CuInSn (space group R-3m, no. 166) | r2SCAN+SOC | average volume per atom 21.3 Å³/atom
NbRuMo<sub>4</sub> (space group Cmm2, no. 35) | DFT (PBEsol) | theoretical band gap 0.00 eV
Si<sub>2</sub>ClF<sub>5</sub> (space group I4mm, no. 107) | SCAN0 | theoretical band gap 6.36 eV
HfTi<sub>2</sub>S<sub>4</sub>Se<sub>2</sub> (space group P-3m1, no. 164) | rVV10 | bulk modulus B 39 GPa
LaGaSe2 (space group P21), at 2 GPa | HSE06 hybrid DFT | average volume per atom 24.2 Å³/atom
ZrAgAu<sub>4</sub> (space group F-43m, no. 216) | HSE06 hybrid DFT (remark: without LO-TO splitting) | highest Γ-point phonon frequency 247 cm⁻¹
SiGe (space group P-6m2, no. 187), [0001]–[11-20] shear strain: +1.2% | Tersoff (force field) (remark: without LO-TO splitting) | highest Γ-point phonon frequency 503 cm⁻¹; vs experimental value: Si0.5Ge0.5 (diamond-type random alloy, Fd-3m): highest zone-centre phonon 490 cm⁻¹ (film, 300 K, Raman scattering)
hafnium zirconate (space group I-4m2, no. 119) | HSE06+BSE | binding energy E<sub>bind</sub> of the lowest momentum-direct exciton 0.672 eV | excitation energy of the lowest-lying bright excitonic state 5.260 eV | n<sub>BSE</sub>(589 nm) 2.044